- MgV₂O₄ (I4₁/amd), at 10 GPa: PBEsol magnetic moment 0.00 μB per atom
- Ta2Al (I4/mmm): PET-OMat-S (machine-learned potential) shear modulus (Hill average) 70.66 GPa, Young's modulus (Hill average) 185.4 GPa, elastic constant C11 220.8 GPa, elastic constant C12 173.8 GPa, elastic constant C13 98.77 GPa, elastic constant C33 292.9 GPa
- PbNi₂Br₆ (P3̄1m): r2SCAN+rVV10 elastic constant C33 23.57 GPa, elastic constant C44 1.90 GPa, largest spin moment on one atom 1.553 μB, Poisson's ratio (Hill average) 0.340
- AlMn (P4/mmm), +2.4% biaxial strain in the (001) plane, other dimensions held: r2SCAN (remark: not the ground state) magnetic moment 0.00 μB per atom
- C₄H₁₆Cl₆N₂Pt (Immm), -1.6% uniaxial strain along [100]: mBEEF (remark: doubtful) hole mass (harmonic mean over directions) 4.992 m_e
- H₄MnAs₃NS₆ (R3), +1.5% biaxial strain in the (0001) plane: PET-OMat-S (machine-learned potential) volume 18.9 Å³ per atom; vs experimental value: unstrained H4MnAs3NS6 (R3): volume = 17.63 Å³/atom (93 K, diffraction)
- Co₄PdCu (P6̄), on the lattice of Co4NiCu: PBEsol mean distance to the nearest neighbour 2.430 Å, mean distance from the Pd site to its 12 nearest neighbours 2.476 Å
- C₆H₈N₁₀O₁₀ (P1̄), -0.8% biaxial strain in the (010) plane: r2SCAN+D3(BJ) energy relative to the unstrained cell 0.154 meV/atom, mean in-plane stress, positive in tension -0.323 GPa
- 1T'-TaTe₂ (C2/m), +3% biaxial strain in the (100) plane, other dimensions held: r2SCAN+D3(BJ) density of states within about 0.2 eV of the Fermi level 0.410 states/eV per atom, energy relative to the unstrained cell 14.01 meV/atom, mean in-plane stress, positive in tension 2.597 GPa
- hexagonal diamond Si: HSE06 density 2.328 g/cm³, mean distance to the nearest neighbour 2.348 Å, lattice constant a 3.825 Å, lattice constant c 6.324 Å, shortest distance from Si to another atom 2.348 Å; vs experimental value: a = 3.8, c = 6.28 Å (δ-Si, α-La type, decompressed from β-Si); Si (phase not stated): density = 2.33 g/cm³ (77 K)
- PtAgF₆ (R3̄): PBEsol volume 13.7 Å³ per atom
- LiNiO6I (P312): PET-OMAD-S (machine-learned potential) elastic constant C44 7.36 GPa, Poisson's ratio (Hill average) 0.321
- Mg3CdN2O (P4/mmm): PBEsol bulk modulus 119 GPa
- Co₅NiSe₈ (F4̄3m), on the lattice of Co5NiS8: PBEsol+DMFT largest lasting moment of a d shell in the paramagnet 0.232 μB, largest instantaneous moment of a d shell 1.479 μB, mass enhancement of the quasiparticles 1.275
- Rb₃SbF₆ (R3), -1% biaxial strain in the (0001) plane: PBEsol+D3(BJ) electron effective mass 1.82 electron masses
- C₅H₅FIN (P2₁/m), at 3 GPa: HSE06+D3 (remark: doubtful) hole mass (harmonic mean over directions) 1.441 m_e
- MnSb₂O₆ (P3̄1m): r2SCAN volume 12.1 Å³ per atom; vs experimental value: volume = 12.16 Å³/atom (298 K, diffraction)
- Ag₂CdSnTe₄ (I4̄2m), +2% uniaxial strain along [001]: HSE06 computed smallest direct gap 0.551 eV
- ordered Mg₀.₅Hg₀.₂₅Zn₀.₂₅S (P3m1): PBEsol hole mass (harmonic mean over directions) 0.421 m_e, shear modulus (Hill average) 19.46 GPa, Young's modulus (Hill average) 52.88 GPa, elastic constant C11 88.53 GPa, elastic constant C12 50.51 GPa
- CrSO4 (C2/c): mBEEF computed band gap 2.52 eV
- La2Pd2Ag (Cmmm), -1% biaxial strain in the (001) plane: r2SCAN longest distance from La to its first shell of neighbours 3.459 Å, strain normal to the (001) plane 0.956 %
- Mn₃Pt₄Ni (Cmmm), +1.2% uniaxial strain along [100]: PBEsol magnetic moment 0.00 μB per atom
- ScIn₃Se₄Te₂ (Cm), on the lattice of ScSb3Se4Te2: B3LYP computed band gap 0.95 eV
- Y₅TiZn₆ (Immm): r2SCAN bulk modulus 71 GPa